Computed values

When orthorhombic Ga3Cu2Ti in Cmmm is calculated with r²SCAN, the ⟨V_Bader⟩(Ti) is 10.7 Å³, the ⟨V_Bader⟩(Cu) is 13.4 Å³ and the ⟨V_Bader⟩(Ga) is 15.5 Å³.
We ran r2SCAN+rVV10 on monoclinic BiCsGeTe3 in P21/m and found that its calculated smallest direct gap is 1.11 eV and its calculated energy gap including spin-orbit interaction is 0.60 eV.
We ran r2SCAN + SOC on SrNbO2N in Ima2 and found that its r2SCAN band gap with spin-orbit coupling is 1.88 eV. Experiment gives SrNbO2N (alloy, I4/mcm) a band gap of 1.9 eV (optical absorption edge).
We ran r²SCAN on tetragonal Sn2Au2Ba in I4/mmm and found that its density of states at the Fermi energy is 0.38 per eV per atom.
When NaTlThCl6 in P-31c is calculated with r2SCAN+rVV10, the unsigned quadrupole coupling constant (QCC) of Cl is 5.70 MHz and the highest-frequency Cl NQR line is 3.11 MHz.
We ran r²SCAN on Y2Ni2Ag3 in Cmmm and found that its interband contribution to ε2 at 0.5 eV is 52, its interband contribution to ε2 at 0.75 eV is 47, its interband contribution to ε2 at 1 eV is 36, its interband contribution to ε2 at 1.25 eV is 30, its interband contribution to ε2 at 1.5 eV is 24 and its interband contribution to ε2 at 2 eV is 17.
We ran r²SCAN on tetragonal Ga3ZnLa4 in I4/mmm and found that its density of states at the Fermi energy is 0.87 per eV per atom.
We ran r2SCAN shifted to the HSE06 gap on monoclinic Be2K4Cs2O5 in C2/m and found that its refractive index in the long-wavelength limit is 1.72, its high-frequency relative permittivity is 2.95, its refractive index at 589 nm is 1.75, its Δn (long-wavelength limit) is 0.027, its birefringence at a wavelength of 589 nm is 0.027 and its V-number is 33.
We ran r²SCAN on SrLaCu2AmO6 in I4mm and found that its volume is 13.2 Å³ per atom.
When trigonal MoTl2F6 in P-3m1 is calculated with r2SCAN+U, the conduction-band density-of-states effective mass is 4.8 mₑ, the conduction band effective density of states Nc at 300 K is 2.6e+20 cm^-3, the energy separation to the next conduction band of the same spin is 2.09 eV, the energy offset to the CBM of the other spin channel is 1.06 eV, the hole mass is 10 mₑ and the valence-band density-of-states effective mass is 15 mₑ.
When orthorhombic PdNb6Ta5 in Immm is calculated with r²SCAN, the distance between the nearest tantalum and niobium atoms is 2.79 angstrom and the distance between the nearest niobium and palladium atoms is 2.83 angstrom.
We ran r²SCAN on monoclinic Pd8MnAs2 in Cm and found that its As 4p electron count per atom (filled states) is 3.4 and its occupied As 4p band center relative to the Fermi level is -4.96 eV.
We ran r2SCAN+U on monoclinic Ti3NaRb2F12 in P21/m and found that its volume is 15.6 Å³ per atom.
We ran r²SCAN on monoclinic Na3B5O8S in P21/c and found that its ⟨V_Bader⟩(Na) is 9.2 Å³, its ⟨V_Bader⟩(B) is 1.5 Å³, its ⟨V_Bader⟩(O) is 15.3 Å³ and its ⟨V_Bader⟩(S) is 36.8 Å³.
We ran r²SCAN on orthorhombic Co3Ta2 in Fdd2 and found that its interband contribution to ε2 at 0.5 eV is 99, its interband contribution to ε2 at 0.75 eV is 75, its interband contribution to ε2 at 1 eV is 52, its interband contribution to ε2 at 1.25 eV is 49, its interband contribution to ε2 at 1.5 eV is 44 and its interband contribution to ε2 at 2 eV is 34.
We ran r2SCAN+rVV10 shifted to the HSE06 gap on trigonal PmCsGeBr6 in P312 (remark: 4f levels left out) and found that its E_onset (direct absorption, α = 1/μm) is 4.28 eV, its calculated blueshift of the absorption onset from the bandgap is 0.02 eV, its E_onset (direct absorption, α = 10/μm) is 4.33 eV, its absorption coefficient at 589 nm from direct transitions is 0.00 per μm and its theoretical maximum power conversion efficiency of a 0.5 μm thick solar cell from direct absorption is 0.0 %.
When triclinic GaBi25O39 in P1 is calculated with r²SCAN, the VB1–VB2 splitting is 0.02 eV.
When triclinic BiCsCl14 in P1 is calculated with r2SCAN+rVV10, the energy above the hull (EAH) is 69 meV per atom, the atomisation energy per atom is 2.04 eV atom⁻¹, the mass density is 2.60 g/cm3 and the formation energy with SOC is -0.665 eV atom⁻¹.
We ran r²SCAN on SrPuO3 in Pnma and found that its distance between the nearest plutonium and oxygen atoms is 2.23 angstrom and its distance between the nearest strontium and oxygen atoms is 2.51 angstrom.
We ran r²SCAN on hexagonal SnAuLa in P63mc and found that its shear modulus G is 36.4 GPa, its E is 93.6 GPa, its Poisson ratio is 0.29, its mass density is 9.54 g/cm3, its bulk modulus is 66.7 GPa and its universal elastic anisotropy index is 0.97.
When rhombohedral Ni3Gd in R-3m is calculated with r²SCAN, the interband contribution to ε2 at 3 eV is 13 and the interband contribution to ε2 at 5 eV is 7.5.
When rhombohedral ordered Sc2ZnGa0.5Al0.5 in R-3m is calculated with r²SCAN, the elastic modulus c11 is 176 GPa, the elastic modulus c12 is 48.0 GPa, the elastic modulus c13 is 26.4 GPa, the elastic modulus c33 is 198 GPa, the elastic modulus c44 is 45.1 GPa and the elastic modulus c14 is -28.0 GPa.
We ran r²SCAN on the 119Sn Mössbauer spectrum of Y4SnN3 in P63/mmc and found that its Sn isomer shift relative to CaSnO3 or SnO2 is 2.18 mm/s, its quadrupole splitting ΔEQ of Sn is 2.90 mm/s, its Vzz(Sn) is -35.0 ×10²¹ V/m² and its Sn quadrupolar asymmetry parameter ηQ is 0.00.
When CaIr2In7 in I4/mmm is calculated with r²SCAN, the volume is 22.8 Å³ per atom.
We ran r²SCAN on Hf6InAl in P4/mmm and found that its CIELAB lightness L* is 82, its colour parameter a* is 0.00, its CIELAB yellow-blue coordinate b* is 5 and its chroma (C*ab) is 5.
When rhombohedral ScH2Cl in R-3m is calculated with HSE06, the calculated VBM–CBM gap is 0.75 eV.
We ran r²SCAN on Cu2OCl2 in Fddd and found that its shear modulus G is 13.6 GPa, its E is 36.6 GPa, its Poisson ratio is 0.35, its mass density is 4.03 g/cm3, its bulk modulus is 30.3 GPa and its universal elastic anisotropy index is 8.0. Experimentally, Cu2OCl2 (Fddd) has a density of 4080 kg/m³.
We ran r2SCAN+U on SrMgCoF6 in P-31c and found that its Pugh ratio (K/G) is 2.53, its longitudinal speed of sound is 5.51 km/s, its shear-wave speed cs is 2.80 km/s, its average elastic wave velocity vm is 3.14 km/s, its Debye temp. is 388 K and its minimum lattice thermal conductivity is 1.1 W/m·K.
When tetragonal Rh9TiHf2 in P4/mmm is calculated with r²SCAN (remark: metallic, and in good metals electrons carry most of the heat), the Pugh ratio (K/G) is 1.91, the longitudinal speed of sound is 5.74 km/s, the shear-wave speed cs is 3.19 km/s, the average elastic wave velocity vm is 3.55 km/s, the Debye temp. is 432 K and the minimum lattice thermal conductivity is 1.1 W/m·K.
We ran r²SCAN on tetragonal Cu2ScSi2 in I4/mmm and found that its E_f is -0.53 eV atom⁻¹.
We ran r²SCAN on Ti2In3 in P4/m (remark: metallic, and in good metals electrons carry most of the heat) and found that its Pugh ratio (K/G) is 1.65, its longitudinal speed of sound is 4.64 km/s, its shear-wave speed cs is 2.68 km/s, its average elastic wave velocity vm is 2.98 km/s, its Debye temp. is 328 K and its minimum lattice thermal conductivity is 0.76 W/m·K.
When Ca2Ir3GaGe4 in P-4m2 is calculated with r²SCAN, the calcium 3d density of states at the Fermi energy per eV per calcium atom is 0.36, the iridium 5d density of states at the Fermi energy per eV per iridium atom is 0.68, the gallium 4s density of states at the Fermi energy per eV per gallium atom is 0.060, the gallium 4p density of states at the Fermi energy per eV per gallium atom is 0.21, the germanium 4s density of states at the Fermi energy per eV per germanium atom is 0.036 and the germanium 4p density of states at the Fermi energy per eV per germanium atom is 0.41.